We ran DFT-r2SCAN on monoclinic TaLaO4 and found that its calculated energy band gap is 3.98 eV.
We ran DFT-r2SCAN on Zn3Ta (Pm-3m, No. 221) and found that its volume is 14.7 Å³/atom.
When MnFe2Sn3 (Cmmm) is calculated with DFT-r2SCAN, the crystal density is 7.74 g/cm3, the E_hull (compound itself excluded from the hull) is 40 meV per atom, the cohesive energy per atom is 3.70 eV atom⁻¹ and the DOS at EF is 0.62 per eV per atom.
We ran DFT-r2SCAN on trigonal Ti2C (R-3m, No. 166) and found that its magnetic moment per atom is 0.00 Bohr magnetons per atom.
We ran DFT-r2SCAN on the (01-12) facet of Ag3AsSe3 (R3c, No. 161) and found that its specific surface energy is 0.17 J/m2.
When Li4Ca2MgSi2N6 (C2/m) is calculated with DFT-r2SCAN, the volume is 10.7 Å³/atom.
We ran DFT-r2SCAN on Ga2GeO5 (Pnnm, No. 58) and found that its bulk modulus B0 is 132 GPa.
When the (0 0 1) facet of CuNbSi (P4/nmm, No. 129) is calculated with DFT-r2SCAN, the specific surface energy is 2.17 J/m2.
We ran r2SCAN+rVV10 on Mo2TeS3 (P3m1) and found that its shear elastic modulus is 38 GPa and its elastic modulus is 92 GPa.
When CrAlSbO6 (P-421m, No. 113) is calculated with DFT-r2SCAN, the crystal density is 5.50 g/cm3, the E_hull (compound itself excluded from the hull) is 29 meV per atom and the cohesive energy per atom is 5.20 eV atom⁻¹.
When the (0 0 1) facet of NiSc3C4 (Immm, No. 71) (NSP calculation) is calculated with DFT-r2SCAN, the workfunction is 1.93 eV.
When NaPtAlO4 (Imma) is calculated with r2SCAN+rVV10, the ΔEf is -1.76 eV atom⁻¹.
When RbTe4 (Pbcm) is calculated with r2SCAN+rVV10, the volume is 40.4 Å³/atom.
When V3Te4 (C2/m, No. 12) is calculated with DFT-r2SCAN, the volume is 24.5 Å³/atom. Experiment gives it a volume of 22.29 Å³/atom (diffraction).
We ran r2SCAN+rVV10 on SiPN3 (P21, No. 4) and found that its volume is 11.1 Å³/atom.
We ran derived from DFT (r2SCAN) on PtSi3P2 (P1, No. 1) and found that its band gap of the r2SCAN starting point for G0W0 is 0.71 eV.